At the PET-MAD-S 1.6 (machine-learned potential) level, Cs$_{4}$PCl [P$\bar{6}$m2] shows a volume of 40.3 Å³ per atom. At the SevenNet-0 (machine-learned potential) level, LuNbO$_{4}$ [Cmmm] shows a volume of 13.1 Å³ per atom. At the DFT (LDA) level, CuZnO$_{2}$ [P3m1] shows a magnetic moment of 0.00 μB per atom. At the DFT-r2SCAN level, La$_{3}$Si$_{2}$ [P4/mbm] shows a lattice constant a of 7.937 Å, a lattice constant c of 4.483 Å, a density of 5.562 g/cm³, a mean distance to the nearest neighbour of 2.909 Å, a shortest distance from Si to its first shell of neighbours of 2.429 Å and a longest distance from Si to its first shell of neighbours of 2.429 Å. Experiment gives it a = 7.87, c = 4.5 Å and a density of 5.633 g/cm³ (X-ray). According to rVV10, SnHgSeTe [R3m] has a lowest optical phonon at the zone centre (negative if imaginary) of 57.40 cm⁻¹. At the DFT-PBE level, KBiO$_{2}$ [R$\bar{3}$m] shows an electron effective mass of 0.35 electron masses. At the DFT-PBEsol level, InAlP$_{2}$ [P$\bar{4}$m2] (-3% strain applied along the [001] axis) shows a hole mass (harmonic mean over directions) of 0.252 m_e, an energy relative to the unstrained cell of 4.054 meV/atom and a uniaxial stress, positive in tension of -1.823 GPa. At the DFT-PBEsol level, Mg$_{4}$SnGeSi$_{2}$N$_{8}$ [P1] shows a calculated band gap of 2.78 eV. According to DFT-PBEsol, rock-salt SnTe (-2% equibiaxial strain in (001)) has an energy relative to the unstrained cell of 11.71 meV/atom and a mean in-plane stress, positive in tension of -3.174 GPa. According to MEAM (force field), CoFe [Cm] (+2.4% strain applied along the [100] axis) has a volume of 11.6 Å³ per atom. Experimentally, unstrained CoFe (Pm-3m) has a volume of 11.66 Å³/atom (diffraction). According to mBJ, MgNiO$_{2}$ [R$\bar{3}$m] (+2.4% equibiaxial strain in (0001)) has a largest spin moment on one atom of 1.771 μB. At the PET-OMat-S (machine-learned potential) level, δ-ZrH2 [Fm-3m] shows a volume of 9.3 Å³ per atom. When ZrH2 (I4/mmm) is measured, the volume is 9.25 Å³/atom (diffraction). According to PBE+U, GeSc$_{2}$TiO$_{6}$ [R3] (-1% equibiaxial strain in (0001)) has a calculated smallest direct gap of 1.938 eV. According to HSE06@PBE, RbCa$_{4}$AsO$_{3}$ [P$\bar{6}$m2] has a calculated band gap of 2.04 eV. At the MACE-MPA-0 (machine-learned potential) level, GeSiCSn [Pmn21] (+2% uniaxial strain along [001]) shows a volume of 18.9 Å³ per atom. According to SevenNet-l3i5 (machine-learned potential), FeCoPt$_{2}$B$_{4}$ [Pm] (remark: doubtful: it relaxed to a cell whose proportions differ from the given one's by over 8%) has a formation energy of -0.23 eV per atom.